Calculated properties

crystal  symmetry  observed  functional  remark  calculated band gap [eV]
Cs2TiI6  Fm-3m  band gap 1.02 eV  HSE06 with spin-orbit coupling  -  1.7
RaSi3O7  P2_1  -  hybrid DFT (HSE06)  -  6.4
MgIn2SiN4  Pmn2_1  -  hybrid DFT (HSE06)  -  2.7
Ba15GdSc16O40  Pm  -  hybrid DFT (HSE06)  -  0.1
Pb18Ti5WO36  Cm  -  r2SCAN+rVV10  -  0.4
RbYTi2O6  P4/mmm  -  hybrid DFT (HSE06)  -  4.3
KYTh2O6  P-3m1  -  hybrid DFT (HSE06)  -  4.8
LaNb7S16  Pmma  -  hybrid DFT (HSE06)  -  0.0
SrIn2As2  P6_3/mmc  -  hybrid DFT (HSE06)  -  0.2
Ru3Ga2Sb5  I-43m  -  r2SCAN+rVV10  -  0.1
KZnAs  P6_3/mmc  -  DFT (r2SCAN)  -  0.8
β-Li3TaO4  C2/c  smallest direct gap 4.85 eV (diffuse reflectance)  G0W0 with spin-orbit coupling  -  7.2
Sr2LaSbS2  P-3m1  -  hybrid DFT (HSE06)  -  0.0
Ta4V2Re4O29  C2  -  r2SCAN+rVV10  -  1.9
SrFe2Ni3  P6/mmm  -  DFT (r2SCAN)  -  0.0
LiLa2TaO6  P2_1/c  -  hybrid DFT (HSE06)  -  5.7
Al6Zr20N15  Amm2  -  DFT (PBEsol)  -  0.0
BaAlSiO4F  P2_1/c  -  hybrid DFT (HSE06)  -  6.4
Li2MgGeSe4  I-4  -  hybrid DFT (HSE06)  -  3.0
SrNdAlGeO6  C2/c  -  hybrid DFT (HSE06)  4f levels left out  5.4
In7HfV7O28(CO4)  Cm  -  DFT (PBEsol)  -  2.3
Zn6SbIO12  R-3  -  hybrid DFT (HSE06)  -  3.2
LaNb3O6  P6_322  -  DD-RSH-CAM with spin-orbit coupling  -  2.3
rutile HfO2  -  HfO2 (phase not stated): band gap 5.8 eV  hybrid DFT (HSE06)  -  5.7